Computed values

We ran MACE-MPA-0 (machine-learned potential) on Ga₃AlP₄ (Cm) and found that its volume is 21.0 Å³/atom.
When ZrTiCo₂Bi₂ (P4̄m2) is calculated with r2SCAN (remark: doubtful), the electron effective mass is 1.79 m_e.
When tetragonal Sr₂MgWO₆ is calculated with PBE, the volume is 12.8 Å³/atom.
When brownmillerite-type Sr₂In₂O₅ (-3% uniaxial strain along [001]) is calculated with PBE, the volume is 15.9 Å³/atom. In experiments on unstrained Sr2In2O5 (Ima2), the volume is 15.46 Å³/atom (diffraction).
We ran WC on FeNi (Pm3̄m) and found that its density of states within about 0.2 eV of the Fermi level is 1.619 states/eV per atom, its mean Fermi velocity is 2.648 10⁵ m/s, its spin polarisation near the Fermi level is -78.58 % and its largest spin moment on one atom is 2.806 μB. In experiments on FeNi (alloy, Fm-3m), the ordered moment is 2.6 μB (for Fe, neutron diffuse scattering).
When an atomically thin sheet of MgO is calculated with PBE, the ionization potential is 4.60 eV.
We ran PBE on Zr2N2S (P63/mmc) and found that its hole mass (harmonic mean over directions) is 0.461 m_e.
When Eu₂PrZn₂Al₁₀ (Imm2) is calculated with PBE+U, the volume is 20.8 Å³/atom.
When B₃N₂P (Cm) is calculated with rev-vdW-DF2, the calculated band gap is 0.81 eV.
When Cd2Hg2SeTe3 (Cm) is calculated with PBE (remark: doubtful), the shear modulus (Hill average) is 12.31 GPa, the Young's modulus (Hill average) is 33.17 GPa, the Poisson's ratio (Hill average) is 0.347, the longitudinal speed of sound in a polycrystal is 2.856 km/s, the transverse speed of sound in a polycrystal is 1.381 km/s and the elastic Debye temperature is 141.3 K.
We ran optB88-vdW on Hf₂Au (I4/mmm) and found that its density of states within about 0.2 eV of the Fermi level is 0.369 states/eV per atom and its mean Fermi velocity is 4.795 10⁵ m/s.
We ran PBEsol on Be₃MnAu₃Hg (R3) (+1.5% biaxial strain in the (0001) plane) and found that its strain normal to the (0001) plane is -1.510 %.
We ran MACE-MPA-0 (machine-learned potential) on SrPbNb₂O₆ (P4/mmm) and found that its shear modulus (Hill average) is 57.11 GPa, its Young's modulus (Hill average) is 154.3 GPa, its elastic constant C11 is 306.1 GPa, its elastic constant C12 is 109.0 GPa, its elastic constant C13 is 110.4 GPa and its elastic constant C33 is 280.5 GPa.
We ran PBEsol on B₂NP (P3m1) (+1% uniaxial strain along [0001]) and found that its mean transverse strain is -0.107 %.
When Rb₂Fe₂Nb₄O₁₃ (C2/m) is calculated with PBE+U, the largest spin moment on one atom is 3.740 μB.
We ran PBE+D3 on 21R-SiC (+0.5% biaxial strain in the (11-20) plane) (remark: doubtful) and found that its electron effective mass is 0.52 m_e. Measurements on unstrained SiC (α, P63mc) find an electron mass of 0.6 m_e (averaged effective mass).
We ran r2SCAN+D3(BJ) on Ti₂HfCN₂ (I4/mmm) (-4.5% uniaxial strain along [001]) and found that its calculated band gap is 0.00 eV.
When PtIr (P3̄m1) is calculated with MACE-MPA-0 (machine-learned potential), the volume is 15.1 Å³/atom.
We ran PBEsol on Ti₂GaAl (P4/mmm) and found that its density of states within about 0.2 eV of the Fermi level is 0.819 states/eV per atom and its mean Fermi velocity is 3.490 10⁵ m/s.
We ran r2SCAN on Au4SnBi (R3) (at 8 GPa) and found that its volume is 19.8 Å³/atom.
We ran PBEsol on Mg₄GeHfO₈ (P3m1) and found that its formation energy is -2.65 eV/atom.
We ran PBE on Ba₂ZrPbO₆ (P4/mmm) (on the lattice of Ba2ZrTiO6) and found that its mean distance to the nearest neighbour is 2.227 Å and its mean distance from the Pb site to its 6 nearest neighbours is 2.084 Å.
We ran LAK on β′-AgZn (Pm3̄m) (-0.75% biaxial strain in the (001) plane) and found that its density of states within about 0.2 eV of the Fermi level is 0.247 states/eV per atom, its mean Fermi velocity is 14.91 10⁵ m/s, its energy relative to the unstrained cell is 1.149 meV/atom and its mean in-plane stress, positive in tension is -1.292 GPa.
When 4H-BaSrMn₂O₆ (+3% biaxial strain in the (0001) plane) is calculated with PBEsol (remark: not the ground state; doubtful), the energy relative to the unstrained cell is 17.34 meV/atom.